First-principles data

Formula; Symmetry; Case; Method; Volume [A^3/atom]; experimental value
monoclinic AlSbP2Cl2; P2/m; -; DFT-PBE; 23.2; -
trigonal ScInGa2O6 (scandium indium gallium oxide); P-3m1; -2% biaxial strain parallel to (10-10); DFT-PBEsol; 11.1; -
BiScO3; Pm-3m; -; DFT-PBEsol; 13.0; BiScO3 (C2): volume = 13.73 Å³/atom (diffraction)
orthorhombic CoNi2Si6 (cobalt nickel silicide); Immm; -1% biaxial strain parallel to (001); MACE-MPA-0 (machine-learned potential); 13.1; -